With PBE, we obtain for CsAlSeTe [Fmmm] (+1.5% uniaxial strain along [010]) a volume of 36 Å³ per atom.
Calculations on Cd$_{3}$SeTe$_{2}$ [Cm, no. 8] with PBE+D3 yield a volume of 33 Å³ per atom.
Calculations on magnesium germanium nitride [P3m1, no. 156] with PBEsol yield a volume of 12 Å³ per atom.
Calculations on ErSi2 [P6/mmm] (+2% uniaxial strain along [0001]) with MACE-MPA-0 (machine-learned potential) yield a volume of 19 Å³ per atom.
With MS2, we obtain for α-CsCl [Pm-3m] a volume of 35 Å³ per atom. Experiment gives CsCl (Pm-3m) a volume of 35.04 Å³/atom (diffraction).
With PBE, we obtain for ordered PbZr$_{0.5}$Hf$_{0.5}$O$_{3}$ [Pmm2, no. 25] (uniaxial [001] strain of -0.8%) a volume of 15 Å³ per atom.
Calculations on Li4AsI [I4/mmm] with LDA yield a volume of 21 Å³ per atom.
With PBE, we obtain for intermetallic Ca$_{3}$Mn$_{2}$Ga$_{2}$ [Pbcm, no. 57] a volume of 24 Å³ per atom.
Calculations on CuAu-ordered GaAs$_{0.5}$Sb$_{0.5}$ (-2.4% equibiaxial strain in (001)) with r2SCAN+SOC yield a volume of 25 Å³ per atom.
Calculations on Zn4S3Te [P3m1] with Stillinger-Weber (force field) yield a volume of 22 Å³ per atom.
With SevenNet-0+D3(BJ) (machine-learned potential), we obtain for ordered InP$_{0.5}$As$_{0.5}$ [Pmn2$_{1}$, no. 31] (uniaxial [100] strain of -0.5%) a volume of 27 Å³ per atom.
Calculations on cubic potassium tantalate (uniaxial [111] strain of -3%) with PBE yield a volume of 13 Å³ per atom. Measurements on unstrained KTaO3 (Pm-3m) find a volume of 12.69 Å³/atom (298 K, diffraction).
With PBE, we obtain for BiAsO4 [I41/a] a volume of 13 Å³ per atom. Experiment gives BiAsO4 (I41/a) a volume of 12.58 Å³/atom (diffraction).
With PBE, we obtain for B2 ruthenium aluminide [Pm-3m, no. 221] (-1.2% equibiaxial strain in (001)) a volume of 13 Å³ per atom. Measurements on unstrained RuAl (Pm-3m) find a volume of 13.39 Å³/atom (diffraction).
With SevenNet-0 (machine-learned potential), we obtain for alpha-vanadium pentoxide (-1.5% equibiaxial strain in (100)) (remark: doubtful: it relaxed to a cell whose proportions differ from the given one's by over 8%) a volume of 14 Å³ per atom. Experiment gives unstrained V2O5 (Pmmn) a volume of 12.65 Å³/atom (diffraction).
Calculations on InB5N6 [Amm2] with GFN1-xTB (tight binding) (remark: doubtful: it relaxed to a cell whose proportions differ from the given one's by over 8%) yield a volume of 14 Å³ per atom.
Calculations on Sc$_{2}$H$_{3}$P$_{3}$O$_{9}$ [P6$_{3}$/m, no. 176] (+0.75% equibiaxial strain in (0001)) with CHGNet 0.3.0+D3(BJ) (machine-learned potential) yield a volume of 13 Å³ per atom. Experimentally, unstrained Sc2H3P3O9 (P63/m) has a volume of 13.52 Å³/atom (293 K, diffraction).
With r2SCAN, we obtain for LaFe5 [P6/mmm] a volume of 16 Å³ per atom.
Calculations on Ta$_{3}$CN$_{2}$ [Amm2, no. 38] with PBE yield a volume of 11 Å³ per atom.
With AM05, we obtain for HfTiNb2C2N2 [P3m1] a volume of 11 Å³ per atom.
Calculations on Re$_{3}$P$_{2}$S$_{3}$ [P-62m, no. 189] with PBEsol yield a volume of 15 Å³ per atom.
Calculations on the indium aluminum nitride InAl$_{2}$N$_{3}$ [Cc, no. 9] (-0.75% equibiaxial strain in (010)) with PET-MAD-S 1.6 (machine-learned potential) yield a volume of 12 Å³ per atom.
With rigid-ion Morse (force field), we obtain for SnSiO4 [P21/c] (-2.4% biaxial strain in the (001) plane) a volume of 10 Å³ per atom.
With PBE+U, we obtain for ordered Zr$_{0.5}$Hf$_{0.5}$O$_{2}$ [I-4m2, no. 119] a volume of 14 Å³ per atom.